Experiment gives MoO2 (P21/c) a volume of 10.96 Å³/atom (diffraction).
Q: What does PET-OMat-S (machine-learned potential) give for MoO2 (I4/m, No. 87)?
A: The mean atomic volume is 15.0 Å³ per atom.

Task: estimate the GGA-PBEsol result for CoPt4Pd3Si8 (Pm) (+1.2% uniaxial strain along [100]).
Answer: mean atomic volume 14.4 Å³ per atom

Measurements on MnFe2O4 (Fd-3m) find a volume of 10.96 Å³/atom (diffraction).
Q: What does GGA-PBEsol give for MnFe2O4 (Fd-3m, No. 227)?
A: The mean atomic volume is 9.6 Å³ per atom.

As measured, Pt3In (Pm-3m) has a volume of 15.86 Å³/atom (diffraction).
Task: estimate the GGA-PBE result for L12 Pt3In (Pm-3m, No. 221).
Answer: mean atomic volume 16.6 Å³ per atom

Task: estimate the MEAM (force field) result for MnFeNi2 (Pmm2, No. 25) (-1.2% strain applied along the [100] axis).
Answer: mean atomic volume 11.5 Å³ per atom

Task: estimate the PET-OMat-S (machine-learned potential) result for KBiTi2O6 (P4/mmm, No. 123) (under 10 GPa).
Answer: mean atomic volume 11.5 Å³ per atom

Task: estimate the Stillinger-Weber (force field) result for ordered ZnSe0.5Te0.5 (Pmc2_1, No. 26) (Pm atomic arrangement with 67% mixed pairs).
Answer: mean atomic volume 25.6 Å³ per atom

Task: estimate the LDA result for TaNbC2 (P-6).
Answer: mean atomic volume 11.8 Å³ per atom

Q: What does GGA-PBE give for CoNi2Cu (P-6m2, No. 187)?
A: The mean atomic volume is 11.2 Å³ per atom.

In experiments on BaCdSbF (P4/nmm), the volume is 25.53 Å³/atom (200 K, diffraction).
Q: What does PET-MAD-S 1.6 (machine-learned potential) give for BaCdSbF (P4/nmm, No. 129)?
A: The mean atomic volume is 25.9 Å³ per atom.

Task: estimate the CHGNet 0.3.0 (machine-learned potential) result for Hf3NbS8 (Pm-3m, No. 221) (under 4.5 GPa).
Answer: mean atomic volume 19.1 Å³ per atom

Q: What does r2SCAN+rVV10 give for SnPtS4 (P-3m1, No. 164) (+1% biaxial strain parallel to (0001))?
A: The mean atomic volume is 21.1 Å³ per atom.

Task: estimate the rev-vdW-DF2 result for MoWO5 (I4mm, No. 107) (under 20 GPa).
Answer: mean atomic volume 13.5 Å³ per atom

When Mo3Pt (Pm-3n) is measured, the volume is 15.50 Å³/atom (diffraction).
Task: estimate the GGA-PBE result for Mo3Pt (Pm-3m).
Answer: mean atomic volume 15.7 Å³ per atom

Task: estimate the PBE+U result for BaBVO5 (P3221).
Answer: mean atomic volume 14.5 Å³ per atom

Task: estimate the LDA result for Si5C7 (Amm2) (at 2 GPa).
Answer: mean atomic volume 11.9 Å³ per atom

Task: estimate the PET-OMat-S (machine-learned potential) result for TaW (Pm-3m, No. 221).
Answer: mean atomic volume 17.1 Å³ per atom

Q: What does LDA give for ordered Rb0.5K0.5H2N (Pm, No. 6) (-1.5% strain applied along the [100] axis)?
A: The mean atomic volume is 12.6 Å³ per atom.

Q: What does GGA-PBE give for CrNiSi (Pnma, No. 62)?
A: The mean atomic volume is 12.1 Å³ per atom.

Measurements on TiO2 (P42/mnm) find a volume of 10.41 Å³/atom (diffraction).
Task: estimate the GFN1-xTB (tight binding) result for rutile TiO2.
Answer: mean atomic volume 9.3 Å³ per atom

Task: estimate the EAM (force field) result for TiFe2Pd (P4mm, No. 99) (remark: doubtful: it relaxed to a cell whose proportions differ from the given one's by over 8%).
Answer: mean atomic volume 13.7 Å³ per atom

Experimentally, unstrained WSe2 (P63/mmc) has a volume of 20.15 Å³/atom (diffraction).
Q: What does PET-OMAD-S+D3(BJ) (machine-learned potential) give for 2H-WSe2 (P6_3/mmc, No. 194) (-0.8% biaxial strain parallel to (0001))?
A: The mean atomic volume is 18.6 Å³ per atom.

Task: estimate the GGA-PBEsol result for ordered MoSi0.5Ge1.5 (Pm, No. 6) (+1% biaxial strain parallel to (001)).
Answer: mean atomic volume 15.3 Å³ per atom

In the lab, ZrFe2 (Fd-3m) shows a volume of 14.83 Å³/atom (diffraction).
Task: estimate the GGA-PBEsol result for cubic Laves phase ZrFe2.
Answer: mean atomic volume 13.9 Å³ per atom

Task: estimate the MACE-MPA-0 (machine-learned potential) result for CaHfAs2 (R-3m, No. 166).
Answer: mean atomic volume 22.9 Å³ per atom

Q: What does MACE-MPA-0 (machine-learned potential) give for LiAgO (P4/mmm)?
A: The mean atomic volume is 12.3 Å³ per atom.

Q: What does PET-OMat-S (machine-learned potential) give for ordered Mg0.25Zn0.75S (Pm, No. 6) (+2.4% strain applied along the [010] axis)?
A: The mean atomic volume is 21.1 Å³ per atom.

In experiments on Ba2LaNbO6 (C2/m), the volume is 16.10 Å³/atom (diffraction).
Q: What does GGA-PBE give for Ba2LaNbO6 (Fm-3m, No. 225)?
A: The mean atomic volume is 16.7 Å³ per atom.

In experiments on TiN (Fm-3m), the volume is 9.51 Å³/atom (diffraction).
Q: What does r²SCAN give for rock-salt TiN (Fm-3m)?
A: The mean atomic volume is 9.5 Å³ per atom.

Q: What does MS2 give for CdSiP2 (P-4m2) (at 2 GPa)?
A: The mean atomic volume is 20.6 Å³ per atom.

Q: What does LDA give for Au4InBi (R3, No. 146) (+3% strain applied along the [0001] axis)?
A: The mean atomic volume is 20.0 Å³ per atom.

Task: estimate the GGA-PBE result for InGa2N2As (I-4m2, No. 119).
Answer: mean atomic volume 16.8 Å³ per atom